Calculated properties

PBEsol+D3(BJ) predicts that In4NAs3 in Amm2 has an atomic volume of 23.7 Å^3/atom.

r²SCAN gives AgCl4MgRb in No. 107 a softest optical mode frequency at q = 0 (negative if unstable) of -65.05 1/cm, a mean clamped-ion dielectric constant of 2.861, a directionally averaged long-wavelength refractive index of 1.692 and a birefringence (ne − no) of 0.019.

HLE16 predicts that H6K2Zr in No. 189 has a theoretical band gap Eg of 3.94 eV.

r2SCAN+D3(BJ) predicts that BrCl3CsMgRb in No. 107 has a direction-averaged hole mass mh (harmonic mean) of 3.039 m_0.

HSE06 predicts that rhombohedral potassium niobate (+1% biaxial strain in the (10-10) plane) has a theoretical band gap Eg of 3.54 eV.

rVV10 predicts that NdHI2 in P63/mmc (+0.75% shear strain between [11-20] and [0001]) (remark: doubtful: the run may have ended in a false, metastable or unconverged electronic or spin state) has a theoretical band gap Eg of 0.46 eV.

PET-OMAD-S (machine-learned potential) predicts that ordered ScSi0.25Ge0.75 in No. 8 has a heat of formation of -0.91 eV per atom.

HSE06 gives AlCuIrNb in No. 216 (on the lattice of NbCoCuAl) (remark: doubtful) a theoretical band gap Eg of 0.39 eV.

HSE06 predicts that Al2CaRu in No. 123 (on the lattice of CaRuGa2) has an average DOS within approximately ±0.2 eV of the Fermi level of 0.290 states/eV per atom and a mean Fermi speed of 6.423 10⁵ m/s.

MACE-MPA-0 (machine-learned potential) predicts that La2O6SiZn in No. 148 has a softest optical mode frequency at q = 0 (negative if unstable) of 53.53 1/cm.

r2SCAN+D3(BJ)+SOC predicts that Ag5Sr in No. 216 has an average DOS within approximately ±0.2 eV of the Fermi level of 0.476 states/eV per atom.

GGA-PBEsol gives Si5GeSn4 in I-4m2 an arithmetic mean of the Voigt and Reuss shear moduli of 40.46 GPa, a VRH Young's modulus of 100.4 GPa, an elastic stiffness c11 of 124.1 GPa, an elastic stiffness c12 of 23.52 GPa and an elastic stiffness c13 of 45.17 GPa.

HSE06 gives Pd3Pt2 in No. 139 an incompressibility of 214 GPa.

GGA-PBEsol gives Ti2Mo2Pt in I4/mmm a (ρλ)_ab of 10.19 10⁻¹⁶ Ω m², a Poisson's ratio νH in the Hill approximation of 0.318, an isotropic aggregate VP of 5.702 km s⁻¹, a speed of sound (shear waves, polycrystal) of 2.949 km s⁻¹ and a θD from elastic constants of 396.1 K.

SevenNet-0 (machine-learned potential) gives Co10NbTi in No. 12 an atomic volume of 11.5 Å^3/atom.

evGW@r2SCAN predicts that Ca5MgSSe5 in Cm has a theoretical band gap Eg of 4.46 eV.

B3PW91 predicts that K3SbTe3 in R3m has an atomic volume of 42.0 Å^3/atom. In experiments on K3SbTe3 (P213), the volume is 40.09 Å³/atom (diffraction).

HSE06 gives ordered In0.25Al0.75As0.25Sb0.75 in No. 8 (+3% biaxial strain in the (001) plane) an atomic volume of 29.9 Å^3/atom.

HSE06 gives CeO4Sn in No. 123 (-4.5% biaxial strain in the (001) plane) an atomic volume of 11.2 Å^3/atom.

r²SCAN gives Ag2SiS3 in P21/c a heat of formation of -0.49 eV per atom.

PBEsol+D3(BJ) gives Mg4SnTe5 in No. 71 (remark: doubtful: it includes the strain energy of another functional's geometry) a heat of formation of -0.69 eV per atom.

OFR2 predicts that rock-salt HfN in Fm-3m has an atomic volume of 11.4 Å^3/atom. Experiment gives it a volume of 11.53 Å³/atom (diffraction).

HSE12s+SOC gives CuIrZnZr in No. 119 (on the lattice of ZrIrPtZn) a theoretical band gap Eg of 0.00 eV.

DSH predicts that AgF6Na in No. 166 (at 1.5 GPa) has a theoretical min. direct gap of 5.254 eV.

r²SCAN gives SrMn2Cl6 in P-31m a softest optical mode frequency at q = 0 (negative if unstable) of 61.38 1/cm.

HSE06 predicts that HIrSSe in R3m has a theoretical band gap Eg of 2.53 eV.

LDA predicts that NaAlP2Se3S3 in P1 has an atomic volume of 21.4 Å^3/atom.

HSE06 predicts that K2TiTeO6 in Fm-3m has a photon energy at which the absorption coefficient reaches 10 μm⁻¹ of 4.457 eV, a reflectivity R(λ = 589 nm) of 12.36 %, a real refractive index (589 nm) of 2.084, an extinction coefficient k at 589 nm of 0.000, a real refractive index (193 nm) of 1.497 and an extinction coefficient k at 193 nm of 0.811.

r²SCAN gives Ag3AsSe4 in No. 215 (-0.8% biaxial strain in the (111) plane) an energy relative to the unstrained structure of 0.688 meV atom⁻¹ and a direction-averaged in-plane stress σip (positive for tension) of -0.523 GPa.

GGA-PBEsol predicts that B2Mn2Rh in No. 65 has an atomic volume of 9.3 Å^3/atom.

LDA predicts that InMg2Ta in No. 123 has a heat of formation of 0.15 eV per atom.

HSE06 gives Al3Nb2TaTi3W3 in No. 44 (-1% biaxial strain in the (001) plane) an energy relative to the unstrained structure of 2.285 meV atom⁻¹ and a direction-averaged in-plane stress σip (positive for tension) of -2.181 GPa.